Measurements on unstrained NiCl2 (R-3m) find an ordered moment of 2.11 μB (for Ni). r2SCAN meta-GGA predicts that CdCl2-type nickel dichloride (-4.5% isotropic strain within the (0001) plane) has a largest spin moment on one atom of 1.538 μB.
DFT-LDA predicts that VHfZrNbO₈ (space group #82) has a largest spin moment on one atom of 1.561 μB.
DFT (PBE) predicts that IrNiC (space group #43) has a largest spin moment on one atom of 0.000 μB.
PBE+U gives cobalt ferrite (space group #227) (-3% isotropic strain within the (001) plane) a largest spin moment on one atom of 4.331 μB.
Experiment gives unstrained CsVBr3 (CsNiCl3 type, P63/mmc) an ordered moment of 1.8 μB (for V, extrapolated to 0 K, neutron diffraction). DFT (PBE) predicts that CsVBr₃ (space group #194) (+3% isotropic strain within the (101̄0) plane) (remark: not the ground state) has a largest spin moment on one atom of 3.171 μB.
DFT (PBE) predicts that CoSbO₄ (space group #119) (-0.8% isotropic strain within the (100) plane) (remark: doubtful) has a largest spin moment on one atom of 0.929 μB.
r2SCAN meta-GGA gives Co₂Mn₅VO₁₂ (space group #12) a largest spin moment on one atom of 3.890 μB.
DFT-LDA predicts that BaSrMn₂O₆ (space group #187) (remark: not the ground state) has a largest spin moment on one atom of 2.551 μB.
As measured, KNiF3 (cubic, Pm-3m) has an ordered moment of 2.2 μB (for Ni, 4.2 K). DFT (PBEsol) predicts that potassium nickel trifluoride (space group #123) has a largest spin moment on one atom of 1.644 μB.
PBE+U predicts that Ba₃Cr₂TeO₉ (space group #186) has a largest spin moment on one atom of 2.870 μB.
r2SCAN meta-GGA gives MnGeO₄ (space group #65) (remark: not the ground state) a largest spin moment on one atom of 2.763 μB.
PBE+U gives NaTlCr4O8 (space group Pmmn) a largest spin moment on one atom of 2.960 μB.
PBE+U gives Mg₂Cr₂Ta₂O₉ (space group #15) a largest spin moment on one atom of 3.740 μB.
LDA+U predicts that CuMoP2S6 (space group C2) has a largest spin moment on one atom of 1.696 μB.
optB88-vdW+U gives Mn₄Se₃Te (space group #25) (-3.6% [100] uniaxial strain, lateral dimensions fixed) a largest spin moment on one atom of 4.403 μB.
r2SCAN meta-GGA gives RbVAs₂O₈ (space group #148) a largest spin moment on one atom of 0.000 μB.
r2SCAN meta-GGA predicts that LiNbO3-type manganese metastannate has a largest spin moment on one atom of 4.483 μB.
PBE+U predicts that SnMnBO₄ (space group #62) has a largest spin moment on one atom of 3.900 μB.
PBE+U predicts that Ag₂VCrO₄ (space group #13) has a largest spin moment on one atom of 2.930 μB.
DFT (PBE) gives Ru₂Fe₂Al₃C₂ (space group #123) a largest spin moment on one atom of 0.690 μB.
HSE06 hybrid DFT gives BaFeO₃ (space group #221) (opposite spins on successive (110) layers) a largest spin moment on one atom of 3.535 μB.
Measurements on NiBr2 (R-3m) find an ordered moment of 2 μB (for Ni). DFT-LDA predicts that NiBr2 (space group R-3m) has a largest spin moment on one atom of 1.338 μB.
When BaMoP2O8 (C2/m) is measured, the ordered moment is 1.42 μB (monoclinic yavapaiite-type, for Mo, 1.5 K, neutron powder diffraction). DFT-LDA gives yavapaiite-type BaMoP₂O₈ a largest spin moment on one atom of 1.546 μB.
HSE06 hybrid DFT gives Pb₂HfRuO₆ (space group #123) a largest spin moment on one atom of 1.152 μB.
r2SCAN meta-GGA predicts that Pb₂V₄O₉F₂ (space group #12) has a largest spin moment on one atom of 0.990 μB.
DFT (PBE) predicts that BaCo2Si2 (space group P21/c) has a largest spin moment on one atom of 0.000 μB.
DFT (PBE) predicts that YMnAs (space group Cmcm) has a largest spin moment on one atom of 3.160 μB.
r2SCAN meta-GGA predicts that Mn7SnO12 (space group R-3) has a largest spin moment on one atom of 3.880 μB.
When MnPd (CuAuI type, P4/mmm) is measured, the ordered moment is 4.4 μB (for Mn, 298 K, neutron diffraction). LDA (VWN) gives CsCl-type MnPd a largest spin moment on one atom of 3.684 μB.
DFT (PBE) predicts that MnZn4S5 (space group P3m1) (-2.4% biaxial strain in the (11-20) plane) has a largest spin moment on one atom of 4.277 μB, an energy relative to the unstrained cell of 8.756 meV/atom and a mean in-plane stress, positive in tension of -2.749 GPa.
PBE0 gives neodymium oxybromide (space group #67) (+0.75% [100] uniaxial strain) a largest spin moment on one atom of 2.837 μB.
DFT (PBEsol) predicts that VSeO4 (space group P21/c) (spins ferromagnetic) has a largest spin moment on one atom of 0.646 μB.